First-principles data

Pb2ZrTiO6 in Pmm2, no. 25 / GW (G0W0 from PBEsol) / calculated bandgap: 3.8 eV
ordered Mg0.5Zn0.5O in R-3m, no. 166, -1.5% (0001) biaxial strain / vdW-DF-cx / calculated bandgap: 2.7 eV [expt.: Mg0.5Zn0.5O (alloy, P63mc): band gap = 4.5 eV (film)]
CuFe7C2 in P4/mmm, no. 123, -1.5% (001) biaxial strain / DFT (PBE) / calculated bandgap: 0.0 eV
WMo3SeTe7 in P3m1, no. 156, +1.5% (0001) biaxial strain / PBE0@PBE / calculated bandgap: 1.5 eV
cubic SnO2 in Pa-3, no. 205, under 4 GPa pressure / HSE06@PBE / calculated bandgap: 2.4 eV [expt.: SnO2 (rutile, P42/mnm) at ambient pressure: band gap = 3.5 eV]
ordered Sc0.6In0.4N in Immm, no. 71 / HSE06 hybrid DFT / calculated bandgap: 2.3 eV
HfZrS2Se2 in Pm / GW (G0W0 from PBE) / calculated bandgap: 1.1 eV
Ge6TeSe5 in Cm / HSE06@PBE (remark: doubtful: the step to a band edge, which was taken from another method's bands, may not hold here) / calculated bandgap: 0.4 eV
MgTi2O4 in Fd-3m / SCAN / calculated bandgap: 0.0 eV
AuBS2 in Pmc21 / rev-vdW-DF2 / calculated bandgap: 0.0 eV
Sr2ScS3F in I4mm, no. 107, under 4.5 GPa pressure / mBJ / calculated bandgap: 2.6 eV
ordered AgCd0.5Mg0.5 in P4/mmm, no. 123 / DFT (PBE) / calculated bandgap: 0.0 eV
TaNbP2 in Fmm2 / DFT (PBE) / calculated bandgap: 0.0 eV
ZrVC2 in P4/mmm / AM05 / calculated bandgap: 0.0 eV
Li2TaNbO6 in R3, no. 146, uniaxial strain ε = -2% along [0001] / DFT (PBEsol) / calculated bandgap: 3.5 eV
hexagonal La2O3 in P-3m1, +0.75% biaxial strain in the (0001) plane / GW (G0W0 from PBEsol) / calculated bandgap: 5.3 eV [expt.: unstrained La2O3 (P-3m1): band gap = 5.5 eV]